1. rutile GeO2 [P42/mnm]: HSE06@PBE computed Eg^dir 3.406 eV [measured: optical gap = 5.35 eV (rutile, direct-allowed transition)]
2. ScGaAlN3 [I4mm], +4.5% shear strain between [110] and [001]: HSEsol computed Eg^dir 1.818 eV
3. wurtzite MgS [P63mc]: GW (G₀W₀@PBE) computed Eg^dir 5.131 eV
4. cubic perovskite caesium cadmium fluoride [Pm3̄m], (001) in-plane biaxial strain of +1%: DFT-LDA computed Eg^dir 4.051 eV
5. hexagonal trilithium arsenide [P6₃/mmc], +3% axial strain along [0001] at fixed cross-section: B3LYP computed Eg^dir 2.888 eV
6. matlockite (PbFCl): PBE0@PBE computed Eg^dir 5.257 eV [measured: band gap = 5.2 eV (single crystal, reflection spectroscopy)]
7. cubic ordered Mg₀.₇₅Zn₀.₂₅O [Pm3̄m], (001)-plane biaxial strain: -3%, cell clamped out of plane: PBE0@PBE computed Eg^dir 6.423 eV
8. rock-salt barium monotelluride [Fm3̄m], (110) in-plane biaxial strain of -2%: GW (G₀W₀@PBE) computed Eg^dir 2.724 eV
9. LiInSi [F-43m]: LAK computed Eg^dir 1.353 eV
10. B1 magnesium selenide: DFT-LDA computed Eg^dir 2.392 eV [measured: MgSe (zinc blende, F-43m): band gap = 4.05 eV (300 K)]
11. trigonal ordered In₀.₅Al₀.₅P [P3m1]: GW (G₀W₀@PBE) computed Eg^dir 2.406 eV [measured: In0.5Al0.5P (alloy, F-43m): smallest direct gap = 2.61 eV (film, 6e+17 carriers per cm³, p-type cladding layer in laser structure, photoreflectance)]
12. zinc-blende boron nitride, (001) in-plane biaxial strain of -1%: GW (G₀W₀@PBE) computed Eg^dir 11.06 eV [measured: BN (hexagonal (layered), P63/mmc): smallest direct gap = 6.42 eV (film, 300 K, photocurrent excitation spectroscopy)]
13. rock-salt PbSe [Fm-3m], +1.5% uniaxial strain along [001]: GGA-PBEsol computed Eg^dir 0.201 eV [measured: unstrained PbSe (rocksalt, Fm-3m): smallest direct gap = 0.29 eV (300 K, direct)]
14. 2H-carborundum [P6₃mc], [0001]–[112̄0] shear strain: +1.5%: RPBE computed Eg^dir 3.964 eV [measured: unstrained SiC (3C, F-43m): smallest direct gap = 6.0 eV (298 K)]
15. cubic diamond (carbon), pressure: 5 GPa: non-SCC DFTB (tight binding) computed Eg^dir 7.839 eV [measured: C (diamond, Fd-3m) at ambient pressure: smallest direct gap = 7.2 eV (298 K)]
16. SrCd2P2 [P-3m1], on the lattice of CaCd2P2: HSE06@PBE computed Eg^dir 1.839 eV [measured: SrCd2P2 (P-3m1): band gap = 1.29 eV (a direct gap, at 298 K, by photoluminescence, on a powder)]
17. tetragonal In₂AlP₂As [I4̄m2]: HSE06@PBE computed Eg^dir 1.633 eV
18. tetragonal Sr₂ZnN₂ [I4/mmm], (001) in-plane biaxial strain of +0.75%: RPBE computed Eg^dir 0.943 eV
19. tetragonal ordered Mg₀.₅Zn₀.₅O [P4/mmm], (110) in-plane biaxial strain of +1.6%: GGA-PBEsol computed Eg^dir 2.665 eV [measured: Mg0.5Zn0.5O (alloy, P63mc): band gap = 4.5 eV (film)]
20. brucite (MgH₂O₂), pressure: 6 GPa: HSE06@PBE computed Eg^dir 7.005 eV
21. zinc-blende ZnS [F-43m]: MS2 computed Eg^dir 2.491 eV [measured: band gap = 3.6 eV (β, 0 K)]
22. Sn3Si5 [P-4m2]: DFT-LDA (remark: doubtful: the gap is so narrow that the bands may be crossed or inverted) computed Eg^dir 0.206 eV
23. tetragonal ordered Ge₀.₇₅Si₀.₂₅ [P4̄m2], (001) in-plane biaxial strain of -3%: PBE0 computed Eg^dir 1.927 eV
24. orthorhombic K₂CuP [Cmcm]: PBEsol0 computed Eg^dir 2.622 eV